HSE06 run on Ba4PI5 (P-1), Cl(I) defect (site 3 of 3), 1 in 15 finished: computed largest spacing between adjacent energy levels near the Fermi level = 2.507 eV, computed energy gap between occupied and unoccupied states = 2.507 eV
HSE06 run on LiCaUF8 (I-4), W substituting for U, 1 in 4 (remark: doubtful) finished: computed largest spacing between adjacent energy levels near the Fermi level = 2.696 eV
PBEsol run on Cd7HgS4Se4 (P1), V(Cd)⁰ defect (site 2 of 7), 32-atom cell finished: computed largest spacing between adjacent energy levels near the Fermi level = 0.682 eV, computed energy gap between occupied and unoccupied states = 0.000 eV
B1WC run on stannite-type Cu2CdSnTe4 (remark: doubtful) finished: computed largest spacing between adjacent energy levels near the Fermi level = 0.644 eV
PBEsol run on GaAlBP3 (P3m1), As(P) defect (next to 1 B), 1 in 27 finished: computed largest spacing between adjacent energy levels near the Fermi level = 0.757 eV, computed energy gap between occupied and unoccupied states = 0.757 eV
HSE06 run on GeSi11 (P31m), Ge(Si)⁰ defect (site 2 of 5), 36-atom cell finished: computed largest spacing between adjacent energy levels near the Fermi level = 0.950 eV, computed energy gap between occupied and unoccupied states = 0.950 eV
HSE06 run on Ba2In2O5 (C2/m), Mg(In) defect, 1 in 8 finished: computed largest spacing between adjacent energy levels near the Fermi level = 1.693 eV, computed energy gap between occupied and unoccupied states = 1.693 eV, net magnetic moment of the simulation cell (spin only) = 1 Bohr magnetons, maximum local spin moment = 0.800 Bohr magnetons [expt.: Ba2In2O5 (Ima2): optical gap = 2.94 eV (at an unstated temperature, by diffuse reflectance spectroscopy, on a polycrystal)]
optPBE-vdW run on GeS, V(S)⁰ defect in a sheet, 32-atom cell finished: computed largest spacing between adjacent energy levels near the Fermi level = 1.327 eV, computed energy gap between occupied and unoccupied states = 1.327 eV
LDA run on Cs2GeSe3 (C2/m), V(Ge)⁰ defect, 36-atom cell finished: computed largest spacing between adjacent energy levels near the Fermi level = 1.227 eV, computed energy gap between occupied and unoccupied states = 1.227 eV
RS-DDH run on La4Ti3O12 (R-3), Cd(Ti) defect (site 2 of 2), 1 in 6 finished: computed largest spacing between adjacent energy levels near the Fermi level = 1.944 eV, computed energy gap between occupied and unoccupied states = 1.350 eV, net magnetic moment of the simulation cell (spin only) = 2 Bohr magnetons, maximum local spin moment = 0.622 Bohr magnetons [expt.: undoped La4Ti3O12 (R-3): band gap = 3.95 eV (powder, diffuse reflectance onset)]
LDA run on NaScAs2O7 (C2), V(O)⁰ defect (site 2 of 4), 33-atom cell finished: computed largest spacing between adjacent energy levels near the Fermi level = 3.255 eV, computed energy gap between occupied and unoccupied states = 3.255 eV
LDA run on Ga2Al5GeSb8 (C2), middle pair finished: computed largest spacing between adjacent energy levels near the Fermi level = 0.246 eV, computed energy gap between occupied and unoccupied states = 0.000 eV
HSE06 run on Cs2CaSe2 (C2/c), S substituting for Se, 1 in 12 finished: computed largest spacing between adjacent energy levels near the Fermi level = 3.069 eV, computed energy gap between occupied and unoccupied states = 3.069 eV
DD-r2SCANH run on Cd6ZnS7 (I-4m2), V(S)⁰ defect (site 1 of 4), 28-atom cell finished: computed largest spacing between adjacent energy levels near the Fermi level = 2.213 eV, computed energy gap between occupied and unoccupied states = 2.213 eV
r2SCAN run on Ag2CdGeS4 (I-42m), V(Cd)⁰ defect, 32-atom cell finished: computed largest spacing between adjacent energy levels near the Fermi level = 1.061 eV, computed energy gap between occupied and unoccupied states = 0.000 eV [expt.: undoped Ag2CdGeS4 (orthorhombic, Pna2_1, Pna21): band gap = 2.32 eV]
HSE06 run on Ga3Al2P2As3 (C2), Cd(Ga) defect (next to 3 As and 1 P), 1 in 9 finished: computed largest spacing between adjacent energy levels near the Fermi level = 2.011 eV, computed energy gap between occupied and unoccupied states = 0.000 eV